Calculated properties

## magnesium iodate (Mg(IO3)2) [P21]
a hybrid's calculation of manganese's light (HSE06 ΔSCF on r²SCAN+U's structure, scaled to measurement) results
Mn²⁺ emission energy: 1.831 eV

## SmAgSi (samarium silver silicide) [P-62m]
r²SCAN results
volume per atom: 20.9 Å^3/atom

## V-Ni-Ir compound VNi2Ir [P4/mmm], (1 1 1) slab
r²SCAN results
surface energy: 2.40 J/m^2

## Sc3Zn3N [Fd-3m], (100) surface
r²SCAN results
surface energy: 1.80 J/m^2